formula  space group  case  experimental value  method  remark  result
Sr3Mg2Cu2As4  P-3m1  -  -  r2SCAN  -  formation energy -1.04 eV per atom
VAu4  C2/m  +1.2% shear strain between [010] and [100]  unstrained VAu4 (I4/m): ordered moment = 1 μB (for V, pulsed-field magnetization)  r2SCAN  doubtful: the result may have an error that comes from the set-up or the analysis  largest spin moment on one atom 2.438 μB
AuC6F5  Cmcm  -  -  r2SCAN  -  computed smallest direct gap 2.897 eV
Sr$_{2}$ZnPBi  Cmc2$_{1}$, orthorhombic  at 8 GPa  -  r2SCAN  -  longest distance from Bi to its first shell of neighbours 3.300 Å; change in volume -13.77 %
SrSc$_{2}$TiO$_{6}$  P4/mmm, tetragonal  -  -  HSE06  -  computed smallest direct gap 1.178 eV
YRu$_{2}$NiGa$_{4}$  R$\bar{3}$m, rhombohedral  on the lattice of YCo2NiGa4  -  PBEsol+DMFT  -  largest lasting moment of a d shell in the paramagnet 0.048 μB; largest instantaneous moment of a d shell 1.425 μB; mass enhancement of the quasiparticles 1.110
In$_{3}$B$_{3}$N$_{4}$P$_{2}$  Amm2, orthorhombic  at 10 GPa  -  rev-vdW-DF2  -  density of states within about 0.4 eV of the Fermi level 0.221 states/eV per atom
K2NbRuO6  Fm-3m  -  -  r2SCAN  -  density of states within about 0.2 eV of the Fermi level 0.540 states/eV per atom; shear modulus (Hill average) 120.3 GPa; Young's modulus (Hill average) 298.9 GPa; elastic constant C11 411.1 GPa; elastic constant C12 84.64 GPa; elastic constant C44 97.89 GPa
NiSiP$_{2}$  R3m, rhombohedral  -  -  PBEsol  -  computed band gap 0.00 eV
TaRu$_{7}$  Fm$\bar{3}$m, cubic  -  -  optB86b-vdW  -  computed band gap 0.00 eV
Ti4O5  I4/m  -  -  r2SCAN  -  density of states within about 0.2 eV of the Fermi level 0.429 states/eV per atom
La2Rh4IrAs3  P-4m2  -  -  r2SCAN  -  density of states within about 0.2 eV of the Fermi level 0.873 states/eV per atom